First-principles data

Q: What does rev-vdW-DF2 give for 2H-WTe2 (P63/mmc) (-0.75% uniaxial strain along [11-20])?
A: The mean atomic volume is 25 Å³ per atom.

Q: What does BEEF-vdW give for cubic Ba₂ZnSeO₆ (Fm3̄m) (-1.2% uniaxial strain along [001])?
A: The mean atomic volume is 13 Å³ per atom.

Q: What does MACE-MPA-0 (machine-learned potential) give for Au3SbO4 (P-43n)?
A: The mean atomic volume is 16 Å³ per atom.

Task: estimate the DFT (r2SCAN) result for monoclinic FeNiCo₁₆ (C2/m).
Answer: mean atomic volume 11 Å³ per atom

Q: What does DFT (PBEsol) give for tetragonal Sc₄RuCo (P4/mmm) (+0.5% biaxial strain in the (001) plane)?
A: The mean atomic volume is 19 Å³ per atom.

Task: estimate the PET-OMat-S (machine-learned potential) result for orthorhombic K₂CrSe₂ (Ibam) (remark: not the ground state).
Answer: mean atomic volume 31 Å³ per atom

Task: estimate the DFT (PBEsol) result for tetragonal TaTiCo₂ (P4/mmm) (-4.5% uniaxial strain along [001]).
Answer: mean atomic volume 13 Å³ per atom

Task: estimate the WC result for Pd5AuSb (P4/mmm).
Answer: mean atomic volume 17 Å³ per atom

Task: estimate the PBEsol+D3(BJ) result for monoclinic ZnCu₂SiTe₃S (Pc).
Answer: mean atomic volume 23 Å³ per atom

Task: estimate the DFT (PBEsol) result for orthorhombic Ba₂Mg₆Si₂Ge (Amm2).
Answer: mean atomic volume 25 Å³ per atom

Q: What does hybrid DFT (HSE06) give for cubic MgZn₃Te₄ (P4̄3m)?
A: The mean atomic volume is 30 Å³ per atom.

Task: estimate the SevenNet-0 (machine-learned potential) result for tetragonal NbRu₂Ni (P4/mmm) (-3.6% biaxial strain in the (100) plane).
Answer: mean atomic volume 14 Å³ per atom

Q: What does DFT (PBEsol) give for tetragonal MnFeCo₃Ni₃ (P4mm) (+3.6% biaxial strain in the (001) plane)?
A: The mean atomic volume is 11 Å³ per atom.

Q: What does DFT (PBEsol) give for Ag2B2S3Se (P1) (P1 order with 40% unlike pairs)?
A: The mean atomic volume is 16 Å³ per atom.

Task: estimate the rVV10 result for rhombohedral CH₆BF₄N₃ (R3m).
Answer: mean atomic volume 9 Å³ per atom
As measured, it has a volume of 9.73 Å³/atom (diffraction).

Task: estimate the DFT (PBEsol) result for tetragonal AuBi (I4/m).
Answer: mean atomic volume 26 Å³ per atom

Task: estimate the HSE12 result for tetragonal FeSi₅ (I4/mcm).
Answer: mean atomic volume 13 Å³ per atom

Q: What does DFT (PBEsol) give for tetragonal MnRh₂In (P4/mmm)?
A: The mean atomic volume is 15 Å³ per atom.

Q: What does DFT (r2SCAN) give for SrTi2HfO6 (P4/mmm)?
A: The mean atomic volume is 12 Å³ per atom.

Q: What does DFT (LDA) give for rhombohedral Ca₄Ir₄Si₃Ge (R3)?
A: The mean atomic volume is 20 Å³ per atom.

Q: What does r2SCAN+D3(BJ) give for monoclinic C₃H₆S (P2₁/c)?
A: The mean atomic volume is 10 Å³ per atom.

Q: What does DFT (PBEsol) give for tetragonal CrCo₄Ga₃ (P4/mmm) (at 8 GPa)?
A: The mean atomic volume is 11 Å³ per atom.

Task: estimate the hybrid DFT (HSE06) result for tetragonal ZnTl₂CdF₆ (P4/mmm) (at 3 GPa).
Answer: mean atomic volume 16 Å³ per atom